formula; symmetry; method; formation energy per atom [eV per atom]; experiment
bismuth sulfide; Fddd; r²SCAN+rVV10; -0.41; Bi2S3 (Pnma): formation enthalpy = -143.1 kJ/mol (298 K, tabulated standard enthalpy of formation)
Ni2Pt; Amm2; r2SCAN; 0.00; -
Th2O2S; P-3m1; PBEsol; -3.13; -
Na2LaNbO5; P4/nmm; r2SCAN; -2.85; -
HgScO2; P2/m; HSE06; -2.32; -
Co2Ni7; P-31m; r2SCAN; 0.00; -
La4CuAl3O12; P-1; r2SCAN; -3.25; -
Pd6Ge5Sb; P2_1/m; r2SCAN; -0.40; -
In2Ga13SbO24; P1; r²SCANh; -1.98; -
Y4Pt9Al24; P-1; r2SCAN; -1.00; -
Tl2VF4; I4/mmm; r²SCAN+U; -2.40; -
ordered TiGe0.5Si1.5; Amm2; r2SCAN; -0.49; -
Sr3LaO4; Pm-3m; r²SCAN+rVV10; -3.02; -
MgMo9Zn7Al18Ge; P1; OFR2; -0.25; -
scheelite thorium germanate; -; r2SCAN; -3.01; -
CsHf6Zr3N12; P31m; r2SCAN; -1.72; -
FeV2O4; Fd-3m; r²SCAN+U; -2.25; -
La3Zn3As3N2; Pmmn; r²SCAN+rVV10; -1.09; -
Pd8Ge; I4/mmm; r2SCAN; -0.17; -
BaY2Sc2Ru2Sn; Cmcm; r²SCAN+rVV10; -0.55; -
ReIr2; Cmcm; r2SCAN; -0.25; -
copper metavanadate; C2/c; r²SCAN+U; -1.99; -
Y2AgGaO5; P31m; r2SCAN; -2.76; -
CsNiCuAs2; P4/nmm; r2SCAN; -0.33; -